r2SCAN+D3(BJ)+SOC predicts that MgTe [Fm-3m] (-2% uniaxial strain along [111]) has a volume of 25.5 Å³ per atom. Experimentally, unstrained MgTe (P63mc) has a volume of 32.42 Å³/atom (diffraction).

GGA-PBEsol predicts that Mg₂Zn₂SSe₃ [#156] has a lowest optical phonon at the zone centre (negative if imaginary) of 39.81 cm⁻¹, a mean electronic relative permittivity of 5.706 and a long-wavelength refractive index (mean over directions) of 2.389.

GGA-PBE predicts that rhombohedral Sb [R-3m] (+2% uniaxial strain along [11-20]) (remark: without LO-TO splitting) has a highest zone-center phonon frequency of 148 cm⁻¹. In the lab, unstrained Sb (rhombohedral beta-phase (grey arsenic type), R-3m) shows a highest zone-centre phonon of 149.2 cm⁻¹ (Raman spectroscopy).

r2SCAN+rVV10 gives WMoS₂Te₂ [#187] (+1.6% biaxial strain in the (0001) plane, other dimensions held) a calculated band gap of 0.00 eV.

GW (G₀W₀@PBE) gives w-boron nitride (+3% uniaxial strain along [0001]) a calculated smallest direct gap of 9.626 eV. In the lab, BN (hexagonal (layered), P63/mmc) shows a smallest direct gap of 6.42 eV (film, 300 K, photocurrent excitation spectroscopy).

GGA-PBE gives B20 cobalt monosilicide [#198] a volume of 10.9 Å³ per atom.

GGA-PBE gives LaCoGa₄ [#51] a lattice constant a of 7.622 Å, a lattice constant b of 4.095 Å and a lattice constant c of 7.038 Å.

PBE+D3 predicts that Sb2Te3 [R-3m] has a volume of 32.4 Å³ per atom. Experiment gives it a volume of 31.97 Å³/atom (302 K, diffraction).